Compound; Symmetry; Case; Method; Formation energy from the elements [eV per atom]; observed
Ba₃Ru₂O₆(O₂)₃; C2/m, No. 12; -; r2SCAN; -1.53; -
CuGa2Al5; Cmcm; -; r2SCAN; -0.01; -
TlScSiSeS₃; P2₁, No. 4; -; r2SCAN; -1.20; -
CsLa₃Ni₈Ge₆As₂; P4/mmm, No. 123; -; r2SCAN; -0.63; -
LiBeAl₃Si₃₃C₃₆; Cm, No. 8; -; r2SCAN; -0.24; -
Al₅Si; Cmmm, No. 65; -; r2SCAN; 0.10; -
PbNi₂Re₂TeO₁₄; P3, No. 143; -; r²SCAN+U+rVV10; -1.41; -
ZrOsB; P-62m; -; r2SCAN; -0.70; -
Ba₂CaO₂I₂; I4/mmm, No. 139; -; r²SCAN+rVV10; -2.66; -
NiAs-type palladium monoantimonide; -; -; r²SCAN+rVV10; -0.43; -
MnIn₄As₅; I4̄, No. 82; -; r2SCAN; -0.32; -
ScZrInB₃; P3̄m1, No. 164; -; r2SCAN; -0.74; -
CsZr₂W₇Si₁₈N₃₆; P6̄m2, No. 187; -; r2SCAN; -1.11; -
Ni₂GeAs; P6̄m2, No. 187; -; r2SCAN; -0.28; -
ScHf₂N; P3̄m1, No. 164; -; r2SCAN; -1.07; -
ZrInBi; P4/nmm; -; r²SCAN+rVV10; -0.33; -
TiSi2O6; Cc; -; r2SCAN; -3.06; -
Ta₂₀Si₁₃; C2/c, No. 15; -; r2SCAN; -0.62; -
Lu₂Ge₂O₇ (lutetium digermanate); C2/m, No. 12; spin-restricted; r2SCAN; -2.81; -
Tl₂MgO₄; Fd3̄m, No. 227; -; r2SCAN; -1.32; -
Ac₃GaO; Pm3̄m, No. 221; -; r2SCAN; -1.30; -
PoO₂ (polonium(IV) oxide); Fm3̄m, No. 225; -; r2SCAN; -1.01; formation enthalpy = -60 kcal/mol (298 K)
Y-247 (Ba₄Y₂Cu₇O₁₄); -; -; r2SCAN; -2.00; -
ordered ZnSn₀.₅Si₀.₅N₂; Pna2₁, No. 33; -; r²SCAN+rVV10; -0.58; -
CaSi2O5; Pnma; -; r²SCAN+rVV10; -3.15; CaSi2O5 (P-1): formation enthalpy = -2483 kJ/mol (by high-temperature oxide melt calorimetry)
Sc₂HfO₅; C2/c, No. 15; -; r2SCAN; -3.79; -
Ti₃Ta₁₈Nb₃Hg₅Cd; Cmm2, No. 35; -; r2SCAN; 0.03; -
ordered Ba₁.₅Sr₀.₅C₃; Cm, No. 8; -; r²SCAN+rVV10; -0.17; -
Pb2TeO5; C2/c; -; r²SCAN+rVV10; -1.32; -
ordered Cs₀.₅Li₀.₅GaTeSe; C2/m, No. 12; -; r²SCAN+rVV10; -0.90; -
ordered BaGe₀.₅Si₃.₅O₉; P1, No. 1; -; r2SCAN; -2.94; -
Ti3Ge2C2; P-3m1; -; r2SCAN; -0.76; -